First-principles data

| Compound | Symmetry | System | Method | Remark | Result | measured |
|---|---|---|---|---|---|---|
| Fe4Co2PtNi | Amm2 | -3.6% uniaxial strain along [100] | EAM (force field) | doubtful: it relaxed to a cell whose proportions differ from the given one's by over 8% | elastic strain energy 3.988 meV per atom; applied uniaxial stress (σ > 0 for tension) -3.078 GPa | - |
| SnPtSe4 | - | 2D form, -1.2% uniaxial strain in its plane, at right angles to a shortest lattice vector | PW91 | - | calculated minimum vertical band gap 1.241 eV | - |
| trigonal Ca2AsCl | P3m1, No. 156 | +3% biaxial strain in the (0001) plane | GW (G0W0 from PBE) | - | calculated minimum vertical band gap 2.739 eV | - |
| ZrSiS | P4/nmm | +1.6% uniaxial strain along [100] | PET-MAD-S 1.6 (machine-learned potential) | without LO-TO splitting | highest-frequency Γ mode without LO–TO splitting 322 cm-1 | unstrained ZrSiS (tetragonal PbFCl-type, P4/nmm): highest zone-centre phonon 347 cm⁻¹ (single crystal, 300 K, Raman spectroscopy) |
| LaFeAl2O6 | Fm-3m | - | WC | not the ground state | highest spin moment of any atom 3.835 μ_B | - |
| tetragonal Ba2Pd4PAs3 | P4mm, No. 99 | - | PET-OMat-S (machine-learned potential) | - | wavenumber of the lowest-lying optical phonon at the Brillouin zone centre (negative if imaginary) 39.33 cm-1 | - |
| tetragonal BaZrIn6 | P4/mmm, No. 123 | - | revPBE | - | density of states N(E) averaged over approximately E_F ± 0.2 eV 0.484 states/eV per atom | - |
| monoclinic InGa2AlO6 | Cm, No. 8 | -1% uniaxial strain along [100] | GGA-PBE | - | length of lattice vector a 12.47 Å; b lattice parameter 3.139 Å; length of lattice vector c 6.003 Å; mass density 5.479 g/cm^3; mean nearest-neighbour (NN) spacing 1.899 Å; d_min(Al–first shell) 1.904 Å | - |
| rhombohedral SnIn2Te4 | R-3m, No. 166 | - | DFT-LDA | - | volume per atom 29.9 Å³/atom | - |
| trigonal silicon carbide (SiC) | P3m1, No. 156 | -3% biaxial strain in the (10-10) plane | HSE | - | calculated band gap 2.41 eV | unstrained SiC (4H polytype, P63mc): band gap 3.26 eV |
| trigonal InGaSbAs | P3m1, No. 156 | - | PET-MAD-S 1.6 (machine-learned potential) | - | wavenumber of the lowest-lying optical phonon at the Brillouin zone centre (negative if imaginary) 47.56 cm-1 | - |
| monoclinic Pt2Pd2GeSi3 | Pm, No. 6 | - | MACE-MPA-0 (machine-learned potential) | - | bulk modulus B_0 151 GPa | - |
| HfZr4N5 | C2/m | - | SevenNet-l3i5 (machine-learned potential) | - | bulk modulus B_0 244 GPa | - |
| fluorite-type Al2Au | - | - | PET-OMat-S (machine-learned potential) | - | longitudinal sound velocity v_l (polycrystalline) 3.345 km/s; polycrystalline shear wave velocity 0.686 km/s; θ_D^el 88.30 K | Debye temperature 297 K (CaF2 type, calorimetric, from 1.4-4.2 K heat capacity, low-temperature calorimetry) |
| bcc Sn | Im-3m | at 0.5 GPa | DFT-LDA | - | volume per atom 26.0 Å³/atom | Sn (I41/amd) at ambient pressure: volume 27.06 Å³/atom (298 K, diffraction) |
| cubic CuCr4AlTe8 | F-43m, No. 216 | - | GGA-PBE | - | volume per atom 26.3 Å³/atom | - |
| cubic K2AuAsCl6 | Fm-3m, No. 225 | - | PET-MAD-S 1.6 (machine-learned potential) | - | volume per atom 26.9 Å³/atom | - |
| orthorhombic TiTaRuCo5 | Pmm2, No. 25 | -1% biaxial strain in the (100) plane | r²SCAN | - | density of states N(E) averaged over approximately E_F ± 0.2 eV 0.978 states/eV per atom; elastic strain energy 3.148 meV per atom; average of the two in-plane principal stresses (tension taken as positive) -4.017 GPa | - |
| half-Heusler TaFeSb | - | +1% biaxial strain in the (001) plane | GGA-PBEsol | - | harmonic mean of the directional hole effective masses 0.979 m0; elastic strain energy 4.041 meV per atom; average of the two in-plane principal stresses (tension taken as positive) 3.830 GPa | - |
| Mg4GeSiO8 | P3m1 | - | GGA-PBE | - | harmonic mean of the directional hole effective masses 3.463 m0 | - |
| trigonal Se | P3221 | - | PET-MAD-S 1.6+D3(BJ) (machine-learned potential) | doubtful: it relaxed to a cell whose proportions differ from the given one's by over 8% | volume per atom 27.6 Å³/atom | volume 27.10 Å³/atom (diffraction) |
| B3N2As | P-6m2 | - | r²SCAN+rVV10 | - | formation energy per atom 0.37 eV per atom | - |
| Hf2ZrTiO8 | Cm | -3% biaxial strain in the (010) plane, other dimensions held | SevenNet-0 (machine-learned potential) | - | elastic strain energy 33.05 meV per atom; average of the two in-plane principal stresses (tension taken as positive) -13.65 GPa | - |
| cubic PbGe | F-43m, No. 216 | - | GGA-PBE | without LO-TO splitting | highest-frequency Γ mode without LO–TO splitting 167 cm-1 | - |
| cubic KBi2 | Fd-3m, No. 227 | - | TPSS | doubtful | density of states N(E) averaged over approximately E_F ± 0.2 eV 0.616 states/eV per atom | - |
| hexagonal Sc5AlN6 | P-6m2, No. 187 | - | DFT-LDA | - | calculated minimum vertical band gap 1.334 eV | - |
| rhombohedral cobalt aluminide (CoAl) | R-3m, No. 166 | - | GGA-PBE | - | formation energy per atom -0.24 eV per atom | CoAl (CsCl type, Pm-3m): formation enthalpy -26.4 kcal/mol |
| In3GaAl3P7 | Cm | on the lattice of In3GaAl3As7 | GGA-PBEsol | - | harmonic mean of the directional hole effective masses 0.201 m0 | - |
| Mg3ZnO4 | R3m | -1% biaxial strain in the (0001) plane | AM05 | - | calculated minimum vertical band gap 2.461 eV | - |
| KRbSn2O3 | R-3m | - | DFT-LDA | doubtful | static k value 12.5 | - |
| tetragonal TlBiOSe | P4/mmm, No. 123 | - | PBE+D3(BJ) | - | calculated band gap 0.00 eV | - |
| NiPS3 | C2/m | +1% uniaxial strain along [100] | PBE+D3(BJ) | - | highest spin moment of any atom 1.083 μ_B; elastic strain energy 0.698 meV per atom; applied uniaxial stress (σ > 0 for tension) 1.361 GPa | unstrained NiPS3 (monoclinic layered honeycomb, C2/m): ordered moment 1.05 μB (for Ni, quoted from earlier experiment) |